DFT results

At the DFT-LDA level, CuPN2 (space group I-42d) shows a softest optical mode frequency at q = 0 (negative if unstable) of 127.0 cm⁻¹, an average ε$_∞$ of 6.678, a n$_{avg}$ (long-wavelength limit, mean over directions) of 2.584 and a birefringence Δn (n$_e$ − n$_o$) of -0.034.
According to r2SCAN+rVV10, CuF3 (space group C2/m) (-2.4% biaxial strain in the (001) plane, other dimensions held) has a maximum local spin moment of 1.206 μ_B, a strain energy E$_s$ of 7.217 meV atom⁻¹ and an average in-plane stress (tensile positive) of -4.255 GPa.
According to AM05, Sc$_2$InGaN$_4$ (space group No. 6) (fixed Sc$_2$InAlN$_4$ cell) has a theoretical E$_g$ (direct) of 1.755 eV.
At the PET-MAD-S 1.6 (machine-learned potential) level, NaRhS$_2$ (space group No. 166) shows a stiffness matrix element C44 of 34.90 GPa, a polycrystalline Poisson's ratio ν (Hill average) of 0.269, a longitudinal wave velocity of the polycrystalline aggregate of 5.273 km s⁻¹, a shear sound speed (polycrystalline) of 2.962 km s⁻¹ and a Debye temperature derived from elastic moduli of 377.4 K.
According to B3LYP, MgCdSe2 (space group R3m) (-2.4% uniaxial strain along [0001]) has a theoretical energy band gap of 2.7 eV.
According to r2SCAN+rVV10, MnS2 (space group R-3m) (+3.6% biaxial strain in the (0001) plane, other dimensions held) has a mean nearest-neighbor separation of 2.370 angstrom, a shortest S–neighbor distance in the first coordination shell of 2.370 angstrom and a distance from sulfur to the furthest atom in its first coordination sphere of 2.370 angstrom.
According to vdW-DF2, Ti$_3$FeRh$_2$ (space group No. 123) (remark: doubtful) has an electronic DOS in a window of about ±0.2 eV centered on the Fermi energy of 0.935 states/eV per atom.
According to PET-OMAD-S (machine-learned potential), CrB4 (space group Immm) (-0.8% biaxial strain in the (001) plane) has an average volume per atom of 7 Å³/atom. Measurements on unstrained CrB4 (Immm) find a volume of 7.45 Å³/atom (diffraction).
At the evGW@r2SCAN level, Na$_2$AlGaS$_4$ (space group No. 82) shows a theoretical energy band gap of 5.6 eV.
According to WC, K$_3$Y$_2$LuTe$_6$ (space group No. 12) (remark: doubtful: it includes the strain energy of another functional's geometry) has a ΔE$_{mix}$ vs. R$\bar{3}$m KLuTe$_2$ and R$\bar{3}$m KYTe$_2$ of 0.442 meV atom⁻¹.
At the HSE level, La2Au3Ga (space group Pmm2) (on the lattice of Sr2Au3Ga) shows an electronic DOS in a window of about ±0.2 eV centered on the Fermi energy of 0.599 states/eV per atom.
At the GGA-PBEsol level, ScAgSeTe (space group R-3m) (at 1.5 GPa) shows an average volume per atom of 23 Å³/atom.
At the r²SCAN level, YScP2 (space group R-3m) shows a ΔE$_f$ of -1.8 eV per atom.
At the GGA-PBEsol level, AgAlCl$_3$Br (space group No. 1) shows an effective mass of electrons of 0.43 m_0.
According to GGA-PBEsol, ScInAl$_2$N$_4$ (space group No. 8) has an orientationally averaged effective hole mass (harmonic average) of 0.677 m_0, a Voigt–Reuss–Hill shear modulus of 136.7 GPa, a polycrystalline Young's modulus (Hill) of 337.8 GPa, a polycrystalline Poisson's ratio ν (Hill average) of 0.236 and a longitudinal wave velocity of the polycrystalline aggregate of 8.486 km s⁻¹.
At the TASK level, MgAl$_4$As$_4$Se (space group No. 160) shows an orientationally averaged effective hole mass (harmonic average) of 0.418 m_0.